r2SCAN meta-GGA predicts that rock-salt tin telluride has a formation energy of -0.26 eV/atom. Experiment gives SnTe (Fm-3m) a formation enthalpy of -60.6 kJ/mol (give or take 0.043, at 298 K, by mass spectrometry of the vapour).
r2SCAN meta-GGA gives cubic PtGeTe (space group P213) a volume of 20.8 Å³/atom.
HSE06 hybrid DFT predicts that orthorhombic Cu2SiTe3 (space group Imm2) has a calculated band gap of 0.05 eV.
r2SCAN meta-GGA predicts that a monoclinic SrBi2(10-2) slab (space group P21/m) has a surface energy of 0.38 J/m2.
r2SCAN+rVV10 gives the (011) surface of Sc5Ga2Sb (space group Cmcm) a surface energy of 1.49 J/m2.
r2SCAN meta-GGA predicts that orthorhombic Sc5Se3 (space group Pnma) has a calculated band gap of 0.00 eV.
r2SCAN meta-GGA predicts that tetragonal YZnSn2 (space group P4/nmm) has a volume of 23.2 Å³/atom.
DFT-LDA gives an orthorhombic Ba3O(011) slab (space group Cmme) a work function of 2.48 eV.
r2SCAN meta-GGA predicts that Cu3As (space group Pm-3m) has a density of 8.66 g/cm³, an energy above competing phases of 46 meV/atom, a cohesive energy of 3.60 eV/atom and a states at Fermi level of 0.28 per eV per atom. As measured, Cu3As (domeykite, I-43d) has a density of 7.81 g/cm³.
r2SCAN meta-GGA predicts that orthorhombic SrRh2O4 (space group Pmmn) has a magnetic moment of 0.00 μB/atom.
DD-r2SCANH with spin-orbit coupling predicts that monoclinic Ga2Te3 (gallium(III) telluride) (space group Cc) has an excess of the least direct gap over the band gap by DD-r2SCANH of 0.21 eV.
r2SCAN+U gives crednerite CuMnO2 a density of 5.39 g/cm³ and an energy above competing phases of -27 meV/atom. In experiments on CuMnO2 (C2/m), the density is 5.46 g/cm³ (crednerite, calculated from X-ray cell).
r2SCAN meta-GGA predicts that a monoclinic Y6Ir2O(001) slab (space group P21/c) has an adsorption energy of H by r2SCAN of -1.188 eV, an adsorption energy of CO by r2SCAN of -2.74 eV and an adsorption energy of H less that of CO by r2SCAN of 1.55 eV.
an optimally tuned hybrid (PBE-based, with a spin-orbit correction) gives beta-Ga2O3 (space group C2/m) a calculated excess of the least direct gap over the band gap, by the optimally tuned hybrid of 0.01 eV.
r2SCAN meta-GGA predicts that a L21 Ni2VAl(111) slab (treated as non-magnetic) has a work function of 4.56 eV.
r2SCAN+U predicts that a neutral Ni vacancy in NiV3O8 (space group P1) has a change of the net moment by a vacancy of -4 μB.
r2SCAN meta-GGA predicts that a beta-calcium tetraborate(110) slab has a surface energy of 1.03 J/m2.
r2SCAN meta-GGA gives the (331) facet of cubic Th (thorium) (space group Fm-3m) a surface energy of 1.27 J/m2.
r2SCAN+rVV10 gives an orthorhombic CsNdCdTe3(041) slab (space group Cmcm) a surface energy of 0.38 J/m2.
r2SCAN+U predicts that triclinic Cu20O8(AsO4)7(SO4) (space group P1) (remark: the magnetic order is undecided) has a magnetic moment of 0.00 μB/atom.
r2SCAN meta-GGA gives monoclinic Er3Zn7Ga4 (space group C2/m) a density of 8.49 g/cm³, an energy above competing phases of 12 meV/atom and a states at Fermi level of 0.24 per eV per atom.
r2SCAN meta-GGA gives orthorhombic Sc4ZnGa3 (space group Amm2) a formation energy of -0.59 eV/atom.
r2SCAN meta-GGA predicts that stannite-type Cu2HgGeTe4 has a density of 6.60 g/cm³, an energy above competing phases of 1 meV/atom and a cohesive energy of 2.80 eV/atom. When it is measured, the density is 6.743 g/cm³ (tetragonal, calculated from X-ray cell).
r2SCAN meta-GGA predicts that interstitial O (O_i) in cubic Pt7Au (space group Fm-3m) has a binding energy of one added O atom of -1.07 eV, a volume that one added O atom takes up of 13.2 Å³ and a change of the cell's net moment with one O atom added of 0.00 μB.
r2SCAN+U gives monoclinic Ba16LaMn7O32 (space group C2/m) a Debye mean of the sound speeds of 3.14 km/s, a highest sound speed in any direction of 5.59 km/s, a lowest sound speed in any direction of 2.50 km/s, an acoustic impedance of a polycrystal of 32.3 MRayl and a least lattice thermal conductivity at 300 K by Cahill's model of 0.88 W/(m K).
r2SCAN meta-GGA gives InGaTeSe (space group P-6m2) a calculated band gap of 0.76 eV.
r2SCAN meta-GGA predicts that chalcopyrite CuAlSe2 (space group I-42d) has an electronic permittivity by r2SCAN of 6.86. Experimentally, it has an electronic permittivity of 6.3 (298 K, from refractive index squared).
r2SCAN meta-GGA predicts that an orthorhombic Ni5Si2(130) slab (space group Cccm) has an adsorption energy of whole H2O in r2SCAN of -0.64 eV.
an optimally tuned hybrid with spin-orbit coupling predicts that CuGaSnSe4 (space group I-4) has a calculated band gap of 1.54 eV. Experiment gives CuGaSnSe4 (tetragonal) a band gap of 1.42 eV.
r2SCAN meta-GGA predicts that a monoclinic Zr2NiCu(111) slab (space group P21/m) (treated as non-magnetic) has a work function of 3.84 eV.
r2SCAN meta-GGA predicts that tetragonal CuInSnS4 (space group I-4) has a shear modulus of 20 GPa and a Young's modulus of 51 GPa.
r2SCAN meta-GGA predicts that tetragonal Sc5GeTe4 (space group I4/m) has a shear modulus of 38 GPa and a Young's modulus of 95 GPa.